Computed values

Calculations on ScNi₂ [Fd3̄m] with r²SCANh yield a volume per atom of 13.3 Å3/atom. In the lab, it shows a volume of 13.84 Å³/atom (diffraction).
With HSE06, we obtain for Ba₂BiInSe₅ [Cmc2₁] a calculated Eg (direct) of 2.15 eV.
With RPBE, we obtain for LaPO₄ [P2₁/c] a static k value of 15.3. When LaPO4 (P21/c) is measured, the static permittivity is 10.4 (polycrystal, microwave resonance).
Calculations on rocksalt UO with vdW-DF2 yield an E_form of -2.72 eV atom⁻¹.
Calculations on chalcopyrite ZnSnAs₂ (on the r2SCAN+rVV10 structure) with G0W0 from r²SCAN yield a calculated band gap of 0.70 eV. Experimentally, ZnSnAs2 (I-42d) has a band gap of 0.59 eV (single crystal).
With r2SCAN, we obtain for V5Ge3 [I4/mcm] an a of 9.609 angstrom and a c-axis lattice parameter of 4.838 angstrom. Experimentally, it has a = 9.55, c = 4.83 Å (W5Si3 type).
With PBEsol, we obtain for rocksalt NaCl a static k value of 6.0. In experiments on NaCl (Fm-3m), the static permittivity is 5.89.
Calculations on LaFe4Sb12 [Im-3] with PBEsol yield an effective isotropic shear modulus μ of 62.2 GPa, a Young's modulus (isotropic average) of 155 GPa, an aggregate Poisson's ratio of 0.242, an elastic constant C11 of 215 GPa, an elastic constant C12 of 42.1 GPa and an elastic constant C13 of 42.1 GPa. Measurements on LaFe4Sb12 (Im-3) find a shear modulus of 57 GPa (skutterudite, 298 K, 99% dense), a Young's modulus of 141 GPa (ultrasound and nanoindentation) and a Poisson's ratio of 0.23 (skutterudite, 298 K, 99% dense).
With vdW-DF-cx, we obtain for C14 YOs₂ [P6₃/mmc] an Os spin moment of 0.00 μB.
Calculations on hcp Y [P6₃/mmc] with r²SCAN+rVV10 yield a volume per atom of 33.3 Å3/atom. In the lab, Y (P63/mmc) shows a volume of 33.18 Å³/atom (diffraction).
Calculations on Pd₂HfGa [Fm3̄m] with BLYP yield a net spin moment of 0.00 μ_B/atom.
Calculations on BaSi₂O₅ [Pnma] with HSE06 yield an E_form of -3.05 eV atom⁻¹. When BaSi2O5 (Pnma) is measured, the formation enthalpy is -2553.1 kJ/mol (298 K).
Calculations on K2CrO4 [Pnma] with PBE+D3 yield a volume per atom of 16.8 Å3/atom. Experiment gives K2CrO4 (Pnma) a volume of 16.84 Å³/atom (diffraction).
With r²SCAN+rVV10, we obtain for rocksalt KCl an elastic constant C33 of 52.4 GPa, an elastic constant C44 of 6.2 GPa and an elastic constant C66 of 6.2 GPa. Measurements on it find a C44 of 6.27 GPa (single crystal, 298 K, adiabatic).
Calculations on zinc-blende HgSe [F-43m] with RPBE yield a compression modulus of 36 GPa. Experiment gives it a bulk modulus of 50 GPa (zincblende).
With PBEsol, we obtain for LiSn2As2 [R-3m] an a of 3.986 angstrom and a c-axis lattice parameter of 24.855 angstrom.
With PET-MAD (a learned potential that was trained on r²SCAN), at its own relaxed structure and not DFT's, we obtain for vysotskite (PdS) an E_form of -0.46 eV atom⁻¹. When it is measured, the formation enthalpy is -75 kJ/mol.
With LAK, we obtain for Cr₂O₃ [R3̄c] a compression modulus of 228 GPa. Measurements on Cr2O3 (R-3c) find a bulk modulus of 232.5 GPa.
With r²SCAN+D3, we obtain for LaV₂Al₂₀ [Fd3̄m] an a of 14.404 angstrom. Experiment gives it a = 14.623 Å (293 K, diffraction).
With PET-OMATPES (a learned potential that was trained on r²SCAN), at its own relaxed structure and not DFT's, we obtain for fersmite (CaNb₂O₆) an E_form of -2.98 eV atom⁻¹. In experiments on it, the formation enthalpy is -2664 kJ/mol (powder, 298.15 K).
With LAK, we obtain for brownmillerite-type Sr₂Co₂O₅ [Ima2] (remark: in its own antiferromagnetic order) a net spin moment of 0.00 μ_B/atom.
With PBEsol, we obtain for cristobalite-type BPO4 [I-4] (remark: of the electrons alone, at long wavelengths) a refractive index of 1.63 and a Δn of 0.00666. Measurements on it find a refractive index of 1.597 (high-cristobalite type, at 589 nm, mean index) and a size of the birefringence of 0.0052 (at 1014 nm).
With HSE06+D3, we obtain for Ba₃MgTa₂O₉ [P3̄m1] an a of 5.717 angstrom and a c-axis lattice parameter of 7.027 angstrom. As measured, Ba3MgTa2O9 (P-3m1) has a = 5.774, c = 7.095 Å (perovskite, ceramic).
With HSE06+D3, we obtain for tetragonal BiOI [P4/nmm] (remark: the highest polar mode's) a frequency of the q = 0 transverse optical mode of 462 cm-1.
With revTPSS, we obtain for hausmannite (Mn₃O₄) a Mn spin moment of 3.78 μB. When it is measured, the ordered moment is 3.64 μB (hausmannite, for Mn, 4.7 K, octahedral B site).
Calculations on GdVO4 [I41/amd] with r²SCAN0 yield a volume per atom of 13.6 Å3/atom. Measurements on it find a volume of 13.86 Å³/atom (293 K, diffraction).
Calculations on LBO (LiB3O5) [Pna21] with r2SCAN yield an a of 8.384 angstrom, a b of 7.346 angstrom and a c-axis lattice parameter of 5.188 angstrom. Measurements on it find a = 8.444, b = 7.378, c = 5.142 Å (293 K, diffraction, on the paper's own axes).
With B3LYP, we obtain for corundum-type Co₄Nb₂O₉ a calculated band gap of 3.50 eV.
With HSE06, we obtain for In₄Te₃ [Pnnm] (on the r2SCAN+rVV10 structure) a calculated band gap of 0.47 eV. When In4Te3 (Pnnm) is measured, the band gap is 0.46 eV.
Calculations on T′-phase Nd₂CuO₄ with revPBE (remark: the same as without the splitting, since it is a metal in revPBE) yield a top Γ-point phonon frequency ν_max with the long-range dipole-dipole (LO-TO) correction of 481 cm-1.
With LC-ωPBE, we obtain for rhombohedral Cs₄PbBr₆ (on the r2SCAN+rVV10 structure) a calculated band gap of 9.40 eV. When it is measured, the optical gap is 3.6 eV (powder, 295 K, diffuse reflectance).
With PBE0, we obtain for EuGa₂Se₄ [Fddd] a Eu spin moment of 6.95 μB.